Computed values

1. VPt4 [I4/m]: DFT-r2SCAN a-axis length 6.186 Å, c lattice constant 3.859 Å, volumetric mass density 18.70 g/cc, mean nearest-neighbour distance 2.715 Å
2. V3AgCu [I4mm]: MS-B86bl atomic volume 14 A^3/atom
3. K2Li2PtO4 [C2/m], -0.5% uniaxial strain along [001]: DFT-HSE06 calculated minimum direct band gap 3.301 eV, strain energy per atom 0.085 meV atom⁻¹, uniaxial stress (tension positive) -0.477 GPa
4. A-lanthanum sesquioxide: DFT-PBEsol (remark: without LO-TO splitting) top zone-centre optical mode 439 cm⁻¹; vs measured: highest zone-centre phonon 408 cm⁻¹ (single crystal, Raman spectroscopy)
5. germanium [P2_1/m]: DFT-PBEsol (remark: without LO-TO splitting) top zone-centre optical mode 306 cm⁻¹; vs measured: Ge (diamond, Fd-3m): highest zone-centre phonon 300.7 cm⁻¹ (single crystal, 298 K, Raman scattering)
6. BaCuAlSi2 [I-4m2]: DFT (LDA) (remark: doubtful: it includes the strain energy of another functional's geometry) enthalpy of formation -0.3 eV atom⁻¹
7. Ba2Ag2In [Immm]: DFT-PBEsol compression modulus 37 GPa
8. Hf2TaSe2Te4 [P3m1]: rVV10 elastic stiffness c33 45.51 GPa, elastic stiffness c44 13.81 GPa, VRH Poisson's ratio 0.229
9. Ru2Al3 [I4/mmm]: BEEF-vdW atomic volume 14 A^3/atom
10. TiRu7 [Fm-3m]: GFN1-xTB (tight binding) lowest optical phonon frequency at Γ (imaginary shown as negative) 11.78 cm⁻¹
11. NaKTa2S4 [P-3m1]: DFT-PBEsol enthalpy of formation -1.2 eV atom⁻¹
12. ZrCu3S4 [P-43m], using the TiCu3S4 cell parameters: DFT-r2SCAN electrical resistivity at 300 K 103 μΩ-cm
13. CuSnS3 [R-3], ε_[0001] = -2.25%, uniaxial: DFT (LDA) (remark: doubtful: it relaxed to a cell whose proportions differ from the given one's by over 8%) lowest optical phonon frequency at Γ (imaginary shown as negative) 19.24 cm⁻¹
14. tetradymite-type Hf2PTe2 [R-3m]: DFT (LDA) atomic volume 23 A^3/atom
15. MgZn7O8 [P3m1], +3% biaxial strain in (0001), no Poisson relaxation: DD-r²SCANH calculated E_gap 3.6 eV
16. HgTe [P3221], -1% biaxial strain in the (11-20) plane: DFT-HSE06 (remark: without LO-TO splitting) top zone-centre optical mode 181 cm⁻¹; vs measured: HgTe (zinc blende, F-43m): highest zone-centre phonon 116 cm⁻¹ (film, 1.5 K, resonant Raman scattering)